Computed values

## VNiCo₄S₈ (R3m), biaxially strained by +1% in the (0001) plane
HSE06 hybrid DFT results
remark: doubtful: the step to a band edge, which was taken from another method's bands, may not hold here
calculated energy gap: 0.20 eV

## thortveitite-type Mg₂As₂O₇, +2% strain along the [010] axis, no transverse cell relaxation
PBEsol0 results
calculated energy gap: 5.92 eV

## GaCuAu₂ (P4/mmm), in the unit cell of Pt₂CuGa
mBEEF results
calculated energy gap: 0.00 eV

## ZnBa₃As₂O (P4/mmm)
MS-B86bl results
calculated energy gap: 0.83 eV

## CoAs2O6 (P-31m)
HSE06 hybrid DFT results
calculated energy gap: 3.92 eV

## VNb₂Ta₂N₅ (P6̄m2)
HSE06 hybrid DFT results
calculated energy gap: 0.00 eV

## Re3TiS4Te4 (R3m)
HSE06 hybrid DFT results
calculated energy gap: 0.00 eV

## BaTi2O5 (Pnma), +0.75% biaxial strain in the (100) plane
HSE06 hybrid DFT results
calculated energy gap: 4.44 eV
expt.: unstrained BaTi2O5 (C2): band gap 3.4 eV (single crystal, optical absorption edge)

## SiGeO₄ (I4̄)
SCAN0 results
calculated energy gap: 7.87 eV

## Ir₈Fe (I4/mmm), biaxially strained by +1% in the (001) plane
DFT (PBEsol) results
calculated energy gap: 0.00 eV

## MoW₂S₆, two-dimensional crystal
HSE06 hybrid DFT results
calculated energy gap: 2.12 eV

## Ga₃InAsSb₃ (Amm2)
PBEsol+D3(BJ) results
calculated energy gap: 0.00 eV